VSeTe (space group P3m1)
functional: r²SCAN+rVV10
remark: doubtful: the cell is unstable against strain in DFT
C11: 40.71 GPa
C12: 79.09 GPa
C13: 15.97 GPa
C33: 40.09 GPa
C44: -3.08 GPa

MnRu2Sb (space group Fm-3m)
functional: HSE
formation enthalpy: -0.39 eV atom⁻¹

CaSnS2 (space group R-3m)
functional: r²SCANh
calculated bandgap energy: 1.97 eV

Sr4Ru2CoNiSi4 (space group Aem2)
functional: r²SCAN
formation enthalpy: -0.55 eV atom⁻¹

rutile-type ZrO2 (space group P42/mnm)
functional: LDA
calculated direct gap E_g,dir: 3.538 eV
lab value: ZrO2 (monoclinic, P21/c): smallest direct gap = 5.3 eV (electron energy loss spectroscopy)

Cu2HgSiSe4 (space group Pmn2_1)
functional: EV93
energy at which optical absorption first reaches 10 per micrometre: 1.732 eV
reflectance at 589 nm: 31.29 %
refractive index at a wavelength of 589 nm: 3.342
Im(ñ) at 589 nm: 0.776
refractive index at a wavelength of 193 nm: 2.138
Im(ñ) at 193 nm: 1.827

ordered Cd0.25Hg0.75S (space group P-43m)
functional: MACE-MPA-0 (machine-learned potential)
formation enthalpy: -0.26 eV atom⁻¹

In4Hf2PbO12 (space group P1)
functional: MGGAC
electron effective mass: 0.33 m_0